Benchmark for KCeSe2 (R-3m)

Net moment
- calculated, r²SCAN+rVV10: 0.25 μB/atom
- lab: 0.25 μB (saturation moment per atom, in a saturating field, in the basal plane, 0.42 K, isothermal magnetization)